Computed values

When Li6SbO5I in F-43m (on the lattice of Li6PO5I) is calculated with GGA-PBEsol (remark: without LO-TO splitting), the highest-frequency Γ mode without LO–TO splitting is 763 cm-1.

When intermetallic Ti2Ni in I4/mmm is calculated with DFT-LDA, the mean atomic volume is 13.6 Å3/atom. Experimentally, Ti2Ni (Fd-3m) has a volume of 14.94 Å³/atom (diffraction).

When β-InCl is calculated with HSE06 hybrid DFT, the mass density is 3.999 g/cm³, the average nearest-neighbor distance is 2.823 Å, the a-axis length is 4.411 Å, the lattice constant b is 12.63 Å, the cell parameter along the c axis is 4.480 Å and the average nearest-neighbor distance at the 5-coordinate Cl site is 3.119 Å. As measured, it has a density of 4.18 g/cm³ (red form).

When the hafnium germanide Hf2Ge in I4/mcm (+1.5% uniaxial strain along [100]) is calculated with MS0 (remark: doubtful), the average DOS within approximately ±0.2 eV of the Fermi level is 0.357 states/eV per atom.

When the tin copper germanide SnCuGe in F-43m is calculated with GGA-PBEsol (remark: doubtful), the average DOS within approximately ±0.2 eV of the Fermi level is 0.491 states/eV per atom and the Fermi velocity averaged over the Fermi surface is 9.931 10⁵ m/s.

When intermetallic Cr2Co in Fd-3m (-1% biaxial strain in the (111) plane) is calculated with DFT-LDA, the calculated E_gap is 0.00 eV.

When ScSbSeTe2 in C2/m is calculated with r²SCAN+D3(BJ), the effective mass of electrons is 0.55 m_e.

We ran r²SCAN+D3(BJ) on Zr3SSe5 in P3m1 (+2% biaxial strain in the (0001) plane) (remark: without LO-TO splitting) and found that its highest-frequency Γ mode without LO–TO splitting is 301 cm-1.

We ran r2SCAN meta-GGA on intermetallic Zr3AgAu5Al3 in Imm2 and found that its wavenumber of the lowest-lying optical phonon at the Brillouin zone centre (negative if imaginary) is 23.81 cm-1.

When Rb2SeCl4IBr in I4mm (-1.2% biaxial strain in the (110) plane) is calculated with SCAN+rVV10, the mean atomic volume is 30.0 Å3/atom.

When the sodium strontium indium fluoride NaSrInF6 in P312 is calculated with PET-MAD-S 1.6 (machine-learned potential), the wavenumber of the lowest-lying optical phonon at the Brillouin zone centre (negative if imaginary) is 63.58 cm-1.

When L12 Pt3Hf is calculated with WC+SOC, the average DOS within approximately ±0.2 eV of the Fermi level is 0.070 states/eV per atom.

We ran DFT-LDA on intermetallic La2NiPd in P4/mmm (remark: doubtful) and found that its Fermi velocity averaged over the Fermi surface is 3.913 10⁵ m/s.

When Cd3BeSe2Te2 in Fmm2 is calculated with MACE-MPA-0 (machine-learned potential), the G_VRH is 16.73 GPa, the aggregate Young's modulus Y (VRH) is 44.45 GPa, the maximum zone-centre vibrational frequency of the computational cell is 411.4 cm-1, the energy of mixing ΔE_mix (reference states: Be2SeTe and Cd2SeTe, both in space group P-4m2) is 27.34 meV/atom, the Voigt-Reuss-Hill Poisson ratio ν_VRH is 0.328 and the isotropic aggregate VP is 3.484 km/s.

When intermetallic IrNiCuAl3 in P4mm is calculated with vdW-DF2, the elastic constant C33 is 175.3 GPa, the elastic constant C44 is 86.03 GPa, the Voigt-Reuss-Hill Poisson ratio ν_VRH is 0.311, the isotropic aggregate VP is 5.225 km/s, the vt (polycrystal) is 2.737 km/s and the elastic-constant Debye temperature TD is 380.3 K.

When Si2GeSn in P3m1 (-1% biaxial strain in the (10-10) plane) is calculated with GGA-PBEsol, the average DOS within approximately ±0.2 eV of the Fermi level is 0.144 states/eV per atom, the energy relative to the unstrained structure is 2.098 meV/atom and the mean in-plane stress σ∥ (positive = tensile) is -1.418 GPa.

When intermetallic TiNiAl2 in Cmcm is calculated with HSE06 hybrid DFT (remark: doubtful: the average over energy may be far from the value at the Fermi level itself, and can even change the other way), the average DOS within approximately ±0.2 eV of the Fermi level is 0.347 states/eV per atom.

We ran SCAN on intermetallic MgIrCu2 in P4/mmm and found that its ΔHf is -0.15 eV/atom.

We ran HSE06 hybrid DFT on the scandium titanium gallium oxide Sc2TiGaO in P4/mmm and found that its vt (polycrystal) is 3.721 km/s and its elastic-constant Debye temperature TD is 491.8 K.

We ran WC on intermetallic MnRhPtSn in F-43m and found that its net magnetic moment μ is 1.08 μ_B/atom.

When Mg2SiGeN4 in Pc is calculated with HSEsol (remark: doubtful: it includes the strain energy of another functional's geometry), the energy of mixing ΔE_mix (reference states: MgSiN2 and MgGeN2, both in space group Pna21) is 2.261 meV/atom.

We ran PET-OMAD-S (machine-learned potential) on HfNbMo2C4 in Pmm2 and found that its mean atomic volume is 10.9 Å3/atom.

We ran GGA-PBEsol on VNi in Pm-3m and found that its mean atomic volume is 11.9 Å3/atom.

We ran GGA-PBEsol on CsRbLiInH6 in P3m1 (+1.6% biaxial strain in the (0001) plane) (remark: without LO-TO splitting) and found that its highest-frequency Γ mode without LO–TO splitting is 1319 cm-1.